Simulation summary

| crystal | space group | case | theory | remark | result | measured |
|---|---|---|---|---|---|---|
| Zr₃VC₂ | P6₃/mmc, hexagonal | neutral vacant C site, 36-atom cell | HISS | not the ground state; doubtful: the cells may differ in a second way, such as a distortion that only some of them made, so their differences needn't come from the stated change | density of states within about 0.4 eV of the Fermi energy 0.378 states/eV per atom; spin polarization near E_F -22.52 %; net spin magnetic moment per cell 11.8 Bohr magnetons; largest local magnetic moment (spin contribution) 2.309 Bohr magnetons | - |
| HfMn₂Ga₅ | C2/m, monoclinic | - | r2SCAN+rVV10 | - | density of states within about 0.4 eV of the Fermi energy 0.343 states/eV per atom; spin polarization near E_F -14.62 %; largest local magnetic moment (spin contribution) 3.272 Bohr magnetons | - |
| Co₃Se₄O₁₀Cl₂ | C2/m, monoclinic | - | BEEF-vdW | - | calculated largest spacing between adjacent energy levels near the Fermi level 0.660 eV; calculated HOMO-LUMO gap 0.660 eV | - |
| K₂Li₂SnTe₄(110) surface | Fmm2, orthorhombic | 8.6 Å film | HSE06 | - | CBM depth below vacuum 3.83 eV | - |
| CoNi₃ | Imm2, orthorhombic | - | HSE06 | doubtful: the run may have ended in a false, metastable or unconverged electronic or spin state | density of states within about 0.2 eV of the Fermi energy 0.391 states/eV per atom; spin polarization near E_F -47.86 %; largest local magnetic moment (spin contribution) 2.173 Bohr magnetons | CoNi3 (alloy, Fm-3m): ordered moment = 1.9 μB (for Co, neutron diffuse scattering) |
| V₅W₄Cr(101) surface | P4/mmm, tetragonal | 11.8 Å film | HSE06 | - | work function φ 3.96 eV | - |
| gallium monosulfide | R-3m, rhombohedral | Al at the Ga position, 7.14% Al | HSE06+D3 | - | calculated largest spacing between adjacent energy levels near the Fermi level 2.570 eV; calculated HOMO-LUMO gap 2.570 eV | GaS (3-layer polytype, R-3m): band gap = 2.55 eV (film, room-temperature photoluminescence) |
| Pd₅Sn(100) surface | C2/m, monoclinic | 8.3 Å film | r2SCAN | - | surface energy 1.61 J/m² | - |
| triclinic bismuth orthotantalate | - | Ni at the Bi position (site 2 of 2), 25% Ni | HISS | - | calculated largest spacing between adjacent energy levels near the Fermi level 2.902 eV; calculated HOMO-LUMO gap 2.902 eV; net spin magnetic moment per cell 1 Bohr magnetons; largest local magnetic moment (spin contribution) 0.943 Bohr magnetons | undoped BiTaO4 (P-1): band gap = 3.06 eV (powder, UV-vis diffuse reflectance) |
| Lu2SnGeO7 | Imma | - | r2SCAN | - | E_f -2.85 eV atom⁻¹ | - |
| silver antimony disulfide(100) surface | P2/c, monoclinic | 9.8 Å film | MS1 | - | calculated electronic band gap 1.26 eV | bulk AgSbS2 (miargyrite, monoclinic, Cc): band gap = 1.72 eV (powder, diffuse reflectance spectroscopy) |
| Sc₆CoTe₂ | P-62m, hexagonal | neutral Co self-interstitial, 27-atom cell | r2SCAN | - | maximum host-atom displacement Δr_max 0.714 angstrom | - |
| CaPt₂Ga₂ | I4/mmm, tetragonal | - | optB88-vdW | - | density of states within about 0.2 eV of the Fermi energy 0.440 states/eV per atom | - |
| AsP | - | neutral vacant As site in a sheet, 32-atom cell, P-rich | HSE06 | doubtful: it includes the strain energy of another functional's geometry | E_form 3.46 eV | - |
| Sr₂MgH₆ | P-3m1, trigonal | - | PBEsol | - | median photon energy of the optical transitions 5.671 eV | - |
| Mg₃Hf₂TiN₆(100) surface | C2/m, monoclinic | 6.6 Å film | HSEsol | - | CBM depth below vacuum 2.61 eV | - |
| RuRh₂Ga₃ | P-3m1, trigonal | - | HSE06 | - | density of states within about 0.4 eV of the Fermi energy 0.163 states/eV per atom | - |
| TaWN₂(110) surface | Cmc2₁, orthorhombic | 8.1 Å film | r2SCAN | - | mean distance to the closest neighbouring atom 2.095 angstrom; film thickness measured between the outermost atomic centers 6.943 angstrom; shortest nearest-neighbor distance 2.010 angstrom | - |
| ScPtSn | P-62m, hexagonal | - | r2SCAN | - | unit-cell edge length a 7.403 angstrom; unit-cell edge length c 3.715 angstrom; density 10.13 g/cc; mean distance to the closest neighbouring atom 2.794 angstrom; average distance from Pt to its 9 nearest neighbors 2.844 angstrom | a = 7.41, c = 3.62 Å (Fe2P type) |
| D022 TaAl3 | I4/mmm | La substituting for Ta, 1 in 9 | OFR2 | doubtful: it includes the strain energy of another functional's geometry | substitutional energy 1.96 eV | - |
| SrPd₂Si₂ | - | (100)-oriented slab, about 8 Å thick | PBEsol | - | unit-cell edge length a 4.261 angstrom; lattice parameter b 9.957 angstrom; mean distance to the closest neighbouring atom 2.554 angstrom; separation of the outermost nuclei along the surface normal 6.587 angstrom | - |
| Sc₃Si₅ | P-62m, hexagonal | - | HSE06 | doubtful: it includes the strain energy of another functional's geometry | E_f -0.64 eV atom⁻¹ | Sc3Si5 (AlB2 type, P6/mmm): formation enthalpy = -569 kJ/mol (298 K) |
| ordered HfTa₀.₅Nb₀.₅C₂ | I4/mmm, tetragonal | - | r2SCAN | - | density of states within about 0.4 eV of the Fermi energy 0.261 states/eV per atom | - |
| Sn₂Ge₂RuP₄ | P1, triclinic | - | LDA | doubtful: it includes the strain energy of another functional's geometry | enthalpy of mixing ΔH_mix from the P1 end members Ge₄RuP₄ and Sn₄RuP₄ 34.15 meV per atom | - |